First-principles data

Formula  Symmetry  System  Theory  Remark  Result  experiment
WMoS4  P-6m2  As substituting for S (next to 3 W), under -3% of biaxial strain in the (0001) plane, 25% As  PBE+D3(BJ)  -  lattice constant a 3.056 Å; lattice constant c 12.68 Å; mean distance from the doped site to its 3 nearest neighbours 2.678 Å; change in volume per atom 3.738 %  -
ThCl4  I41/amd  (110) surface, 11.9 Å film  r²SCAN+rVV10  -  ionization potential 8.52 eV  -
In$_2$S$_5$Zn$_2$  P6$_3$mc  two-dimensional crystal, 1 layer thick  PBE+D3(BJ)  -  cleavage energy 0.83 J/m²  -
Al$_3$GaO$_6$  Cm  neutral O-site vacancy (V$_\text{O}$) (site 1 of 6), 30-atom simulation cell, with respect to the elemental phases  PBEsol+D3  doubtful: it includes the strain energy of another functional's geometry  formation energy 6.76 eV  -
SSe$_5$Sn$_3$  Cm  -  PBE+D3(BJ)  -  hole mass (harmonic mean over directions) 0.611 m_e  -
C$_3$NbV$_3$W$_2$  R3  -  PET-OMat-S (machine-learned potential)  -  formation energy -0.38 eV per atom  -
monoclinic InSe  -  two-dimensional crystal, 1 layer thick  r²SCAN+D3(BJ)  -  electron affinity 3.60 eV  InSe (layered, R3m): electron affinity = 4.45 eV (few layers)
C11b CuZr$_2$  -  -  SevenNet-0 (machine-learned potential)  -  volume 19.5 Å³ per atom  volume = 19.33 Å³/atom (diffraction)
(11$\bar{2}$0) HgMg$_3$S$_2$Se$_2$ surface  P3m1  4.1-Å-thick slab  HSE06@PBE  -  electron affinity 3.19 eV  -
(010) Nb$_3$Ru$_4$Ta surface  Cmmm  17.8-Å-thick slab  PBEsol  -  work function 4.47 eV  -
PtS$_6$Sn$_2$  P$\bar{3}$m1  neutral antisite Sn on the Pt sublattice (Sn$_\text{Pt}$), 36-atom simulation cell, with respect to the elemental phases  PBE  doubtful: it includes the strain energy of another functional's geometry  formation energy -0.06 eV  -
Ge$_4$HfO$_{16}$Si$_2$Sn  Cm  -  PBE  -  mean electron effective mass 0.27 electron masses  -
B20 CoSi  P213  (001) surface, 4.4 Å film  PBE  doubtful: it includes the strain energy of another functional's geometry  surface energy 1.84 J/m²  -
Mo2WVS8  Pmm2  -  GFN1-xTB (tight binding)  doubtful: it relaxed to a cell whose proportions differ from the given one's by over 8%  bulk modulus 51 GPa  -
(110) HfN$_2$Zr surface  P4/mmm  6.9-Å-thick slab  PBE  -  work function 2.26 eV  -
Si3Ge  P-4m2  -  PBEsol  -  shear modulus (Hill average) 58.42 GPa; Young's modulus (Hill average) 143.4 GPa; energy of mixing from Si and Ge in the Fd-3m structure 14.03 meV/atom; Poisson's ratio (Hill average) 0.228; longitudinal speed of sound in a polycrystal 7.266 km/s; transverse speed of sound in a polycrystal 4.316 km/s  -
CuPt-ordered Ga2PAs  R3m  (11-20) surface, 5.9 Å film  revPBE  -  ionization potential 5.15 eV  -
ClF$_3$Li$_4$  Pm$\bar{3}$m  -  PBE  -  volume 10.9 Å³ per atom  -
(110) Te$_8$TiW surface  P422  9.1-Å-thick slab  HSEsol  doubtful: the step to a band edge, which was taken from another method's bands, may not hold here  calculated smallest direct gap 0.413 eV  -
AlGa$_2$In$_4$N$_8$Sc  C2  -  LDA  doubtful: it includes the strain energy of another functional's geometry  energy of mixing from In2GaAlN4 and In2GaScN4 in the I-4 structure 9.207 meV/atom  -
CaCd2P2  P-3m1  (11-20) surface, 4.3 Å film  PBE+D3(BJ)  -  calculated band gap 1.11 eV  bulk CaCd2P2 (P-3m1): band gap = 1.58 eV (powder, photoluminescence)
GeN$_8$Si$_2$Sn$_3$  Pm  Ga atom occupying a Sn lattice site (Ga$_\text{Sn}$) (site 3 of 3), 1/6 substitution  PBEsol  -  lattice constant a 7.897 Å; lattice constant b 3.159 Å; lattice constant c 7.981 Å; mean distance from the doped site to its 4 nearest neighbours 1.909 Å; change in volume per atom -2.571 %  -
GaAlAs2  R3m  (11-20) surface, 6.0 Å film  HSE06  -  calculated band gap 0.91 eV  -
chalcopyrite AgGaSe2  I-42d  -  r2SCAN  -  hole mass (harmonic mean over directions) 0.246 m_e  -
CrB-type BaPb  Cmcm  -  AM05  -  density of states within about 0.2 eV of the Fermi level 0.370 states/eV per atom  -
Al$_8$As$_3$P$_4$Sb  R3m  -  PBEsol  -  mean electron effective mass 0.27 electron masses  -
(11$\bar{2}$0) SSeTeZn$_3$ surface  P3m1  6.1-Å-thick slab  PBE  -  ionization potential 5.62 eV  -
(010) CN$_2$Ta$_2$W surface  Amm2  5.8-Å-thick slab  vdW-DF  -  density of states within about 0.2 eV of the Fermi level 0.517 states/eV per atom  -
ClFHNa  R3m  -  PW91  doubtful: it includes the strain energy of another functional's geometry  formation energy -1.73 eV per atom  -
MgZn4O5  C2/m  (100) surface, 8.7 Å film  r2SCAN  -  work function 4.91 eV  -
C$_3$Hf$_3$NTi  R3m  neutral Hf-site vacancy (V$_\text{Hf}$) (site 1 of 3), 32-atom simulation cell, with respect to the elemental phases  PBE  -  formation energy 8.53 eV  -
CdHg$_2$Te$_4$Zn  I$\bar{4}$2m  -  PBE  -  highest zone-centre vibration of the computed cell 158.3 cm⁻¹; energy of mixing from HgZnTe2 and HgCdTe2 in the P-4m2 structure -1.269 meV/atom  -